Simulation summary

K₃NbSe₂Te₂ (110) in Fmm2, 16.2 Å thick by r2SCAN+D3(BJ) => γ_surf 0.30 J/m2
Ti₂NbPd (110) in P4/mmm, 6.7 Å thick by DFT-HSE06 => near-Fermi-level density of states (DOS, window half-width ≈ 0.2 eV) 1.040 states/eV per atom
EuAuAs (11-20) in P6₃/mmc, 4.4 Å thick by DFT-r2SCAN => work function Φ 3.54 eV
BaSrMgPd (11-20) in R3m, 6.9 Å thick by DFT-r2SCAN => average distance from each atom to its closest neighbor 2.919 Å, slab thickness d between the centres of the outermost atoms 5.167 Å, separation of the closest pair of atoms 2.515 Å
AgCuGa₂Se₄ in I-4 by MS-PBEl => E_f -0.40 eV atom⁻¹
KVCl₆ in F-43m, substitutional Mo impurity at the vanadium site, sublattice concentration 1/4 by r2SCAN+rVV10 => substitutional energy 0.93 eV
Ca₄Pd₂N (100) in I4/mmm, 4.7 Å thick by HSE03 (remark: doubtful: it includes the strain energy of another functional's geometry) => γ_surf 0.59 J/m2
AlB2-type zirconium diboride, substitutional Rh impurity at the Zr site, sublattice concentration 1/8 by r2SCAN+SOC => substitutional energy 4.39 eV
SrAuCuSi₂ (100) in I-4m2, 6.4 Å thick by r2SCAN+SOC => γ_surf 1.07 J/m2
Ag7AuSn in Imm2 by DFT-r2SCAN => near-Fermi-level density of states (DOS, window half-width ≈ 0.4 eV) 0.257 states/eV per atom, energy of mixing ΔE_mix (reference states: Au₈Sn and Ag₈Sn, both in space group I4/mmm) -23.49 meV per atom
Y₅PdAl₄ in P4/mmm, neutral C in an interstitial position, calculated in a cell of 40 atoms by r2SCAN-L => near-Fermi-level density of states (DOS, window half-width ≈ 0.4 eV) 0.480 states/eV per atom
LaIrIn₂ (001) in Cmcm, 8.1 Å thick by SevenNet-l3i5 (machine-learned potential) => γ_surf 0.72 J/m2
KCuHfS₃ in Cmcm by RS-DDH => calculated widest gap in the density of states around EF 1.807 eV, calculated HOMO-LUMO gap 1.807 eV [experiment: band gap 1.7 eV (powder, diffuse reflectance)]
Cu₄Hg₂SnPbSe₈ in Imm2 by DFT-r2SCAN => near-Fermi-level density of states (DOS, window half-width ≈ 0.4 eV) 0.388 states/eV per atom, energy of mixing ΔE_mix (reference states: Cu₂HgSnSe₄ and Cu₂HgPbSe₄, both in space group Amm2) -3.044 meV per atom
Fe2P-type Pt₂Ge in P-62m, substitutional Mg impurity at the Ge site (site 1 of 2), 11.1% Mg substitution by DFT-HSE06 => near-Fermi-level density of states (DOS, window half-width ≈ 0.4 eV) 0.233 states/eV per atom
Sr₄ScTi₃O₁₂ in Im-3m by optPBE-vdW => near-Fermi-level density of states (DOS, window half-width ≈ 0.4 eV) 0.376 states/eV per atom
ZrTiS2Se2 in P2/m, sheet, 1 layer by r2SCAN+D3(BJ) => E_vac − E_CBM 5.65 eV
TlCdSb, slab model of the (010) surface, approximately 10 Å thick, with In on the outermost Tl sites by DFT-r2SCAN => ionisation energy 4.19 eV
SnV₂S₆ in C2/m by r2SCAN+D3(BJ) => E_f -0.86 eV atom⁻¹
barium manganese tungstate (Ba₂MnWO₆) in I4/mmm, substitutional F impurity at the O site, sublattice concentration 1/18 by DFT-HSE06 (remark: not the ground state) => calculated widest gap in the density of states around EF 1.714 eV, calculated HOMO-LUMO gap 0.000 eV, total magnetic moment per cell 14 μ_B, maximum spin magnetic moment on a single atom 4.322 μ_B
MnRhPt₆ in I4/mmm by PBEsol+DMFT => highest long-lived on-site d-electron moment in the paramagnetic (PM) phase 4.155 μ_B, highest instantaneous on-site magnetic moment of the d electrons 4.239 μ_B
CrPdAs in P-62m, (10-10) surface, 22.4 Å film by PET-OMat-S (machine-learned potential) => γ_surf 0.89 J/m2
Ti₂Si₂MoC₅ in R3m by mBEEF => near-Fermi-level density of states (DOS, window half-width ≈ 0.4 eV) 0.323 states/eV per atom
Ba₆PdAg₅ in Cmmm by DFT-r2SCAN => length of lattice vector a 5.701 Å, unit-cell parameter b 17.06 Å, c 8.143 Å, D_calc 6.165 g/cm^3, average distance from each atom to its closest neighbor 3.451 Å, separation of the closest pair of atoms 3.416 Å
LiPoO₂Br (010) in P2₁/m, 6.1 Å thick by DFT-PBEsol => calculated bandgap 2.81 eV
In8P3As5 in R3m, neutral O interstitial, 48-atom cell, from the pure elements by DFT-r2SCAN => formation enthalpy -1.53 eV
BaSrIr2Rh4In8 in P2/m by DFT-r2SCAN => average volume per atom 22.1 A^3/atom
ordered Sr₀.₅Ca₀.₅I₂ in P2/m, substitutional Br impurity at the I site (next to 1 Ca and 2 Sr), sublattice concentration 1/16 by PBEsol+D3 => calculated widest gap in the density of states around EF 3.500 eV, calculated HOMO-LUMO gap 3.500 eV
LiTl₂TiCl₆ in R-3, neutral Tl vacancy defect, 40 atoms per supercell, pure elements as reference by DFT-PBEsol => formation enthalpy 0.45 eV
ScPd3Au3 in R-3 by PET-MAD-S 1.6 (machine-learned potential) => single-crystal elastic constant C44 30.07 GPa, Poisson's ratio νH in the Hill approximation 0.367, polycrystalline longitudinal sound velocity 3.616 km s⁻¹, shear sound speed (polycrystalline) 1.656 km s⁻¹, Debye temperature (elastic) 217.4 K
antimony oxysulfide (Sb₂OS₂) in C2/m by WC => E_f -0.69 eV atom⁻¹
Cd3Hg2ZnSbSe5 in Cm, far pair by optPBE-vdW (remark: doubtful: it includes the strain energy of another functional's geometry) => pair interaction energy (negative = attractive) 0.016 eV